1. Al$_{4}$Co$_{6}$TaZr (Pmm2): PET-OMat-S (machine-learned potential) minimum optical phonon frequency ω$_{min}$ at the Γ point (imaginary modes negative) 110.9 1/cm
2. Ga$_{3}$InN$_{4}$ (P-4m2), (001)-plane biaxial strain: +2.4%: DFT (PBEsol) minimum optical phonon frequency ω$_{min}$ at the Γ point (imaginary modes negative) 111.3 1/cm
3. GeSiO$_{4}$ (C222$_{1}$), (010)-plane biaxial strain: -0.5%: DFT (PBEsol) minimum optical phonon frequency ω$_{min}$ at the Γ point (imaginary modes negative) 60.50 1/cm
4. germanium-III, ε_[110] = +2.4%, uniaxial: Tersoff (force field) minimum optical phonon frequency ω$_{min}$ at the Γ point (imaginary modes negative) 53.82 1/cm
5. AlGaInAs$_{3}$ (P3m1): r2SCAN meta-GGA minimum optical phonon frequency ω$_{min}$ at the Γ point (imaginary modes negative) 49.31 1/cm
6. AgCuSn (I4/mmm): PET-OMAD-S (machine-learned potential) minimum optical phonon frequency ω$_{min}$ at the Γ point (imaginary modes negative) 59.71 1/cm
7. SrLa2SnO6 (P21/c): SevenNet-0 (machine-learned potential) minimum optical phonon frequency ω$_{min}$ at the Γ point (imaginary modes negative) 57.41 1/cm
8. Zr$_{2}$InCsO$_{6}$ (P4/mmm): SevenNet-l3i5 (machine-learned potential) minimum optical phonon frequency ω$_{min}$ at the Γ point (imaginary modes negative) -184.0 1/cm
9. α-germanium nitride, -2.4% (0001) biaxial strain, out-of-plane dimension fixed: DFT (PBEsol) minimum optical phonon frequency ω$_{min}$ at the Γ point (imaginary modes negative) 105.8 1/cm, mean electronic dielectric constant ε$_{∞}$ 5.040, directionally averaged long-wavelength refractive index 2.245, optical anisotropy Δn (n$_{e}$ − n$_{o}$) 0.023 [measured: unstrained Ge3N4 (Fd-3m): refractive index 2.4 (Brillouin scattering combined with laser ultrasonics)]
10. TiSiC$_{2}$ (R3m): DFT (PBEsol) minimum optical phonon frequency ω$_{min}$ at the Γ point (imaginary modes negative) 164.2 1/cm, mean electronic dielectric constant ε$_{∞}$ 13.28, directionally averaged long-wavelength refractive index 3.644
11. copper(II) selenide (P4$_{2}$/mmc): r2SCAN meta-GGA minimum optical phonon frequency ω$_{min}$ at the Γ point (imaginary modes negative) 110.4 1/cm
12. CdAu$_{2}$SiSe$_{4}$ (I-4): MACE-MPA-0 (machine-learned potential) minimum optical phonon frequency ω$_{min}$ at the Γ point (imaginary modes negative) -25.34 1/cm
13. ZnHgSe$_{2}$ (P3m1): PBE+D3 minimum optical phonon frequency ω$_{min}$ at the Γ point (imaginary modes negative) 20.78 1/cm
14. HfTi5N6 (P-6m2): PET-MAD-S 1.6 (machine-learned potential) minimum optical phonon frequency ω$_{min}$ at the Γ point (imaginary modes negative) 86.22 1/cm
15. zinc silicon nitride (R-3m): DFT (PBE) minimum optical phonon frequency ω$_{min}$ at the Γ point (imaginary modes negative) 82.83 1/cm, mean electronic dielectric constant ε$_{∞}$ 6.892, directionally averaged long-wavelength refractive index 2.625, optical anisotropy Δn (n$_{e}$ − n$_{o}$) 0.188 [measured: ZnSiN2 (Pna21): refractive index 2.18 (film, at 676.4 nm, in the basal plane, TM guided mode, assumed to be n_y)]
16. ThCr2Si2-type Ru$_{2}$BaAs$_{2}$: PET-OMAD-S (machine-learned potential) minimum optical phonon frequency ω$_{min}$ at the Γ point (imaginary modes negative) 82.09 1/cm